- CsGaCr2O8 (C2/m): r²SCAN volume 16.6 Å^3/atom
- CaMnP2O7 (P-1): r²SCAN+U volume 11.8 Å^3/atom [experiment: volume = 11.81 Å³/atom (diffraction)]
- ordered Nb2Ge0.5Si0.5C (P-6m2): r²SCAN volume 14.1 Å^3/atom
- SrCa7Mn7TiO21 (P1): r²SCAN+U volume 12.0 Å^3/atom
- SrCu4Sn2 (I4/mcm): r²SCAN volume 18.5 Å^3/atom
- Rb3Cu2HgF9 (P-3m1): r²SCAN volume 15.0 Å^3/atom
- Sr2OIF (Cmme): r²SCAN+rVV10 volume 24.2 Å^3/atom
- BaY5Ag6 (Cmmm): r²SCAN volume 25.2 Å^3/atom
- Sr3Co2Ga3 (C2/m): r²SCAN volume 24.6 Å^3/atom
- SrSnAs (P4/nmm): r²SCAN+rVV10 volume 29.8 Å^3/atom
- Pt4Zn7Ga (P-1): r²SCAN volume 14.8 Å^3/atom
- BiScO3 (bismuth scandium oxide) (R3m): r²SCAN volume 14.7 Å^3/atom [experiment: BiScO3 (C2): volume = 13.73 Å³/atom (diffraction)]
- CaZn10In (Pmmm): r²SCAN volume 17.0 Å^3/atom
- Sr2La4As3O2 (I4/mmm): r²SCAN+rVV10 volume 25.9 Å^3/atom
- HfPtAu (I4mm): r²SCAN volume 17.7 Å^3/atom
- Fr2KU2Si4O14 (Cmmm): r²SCAN+U volume 16.7 Å^3/atom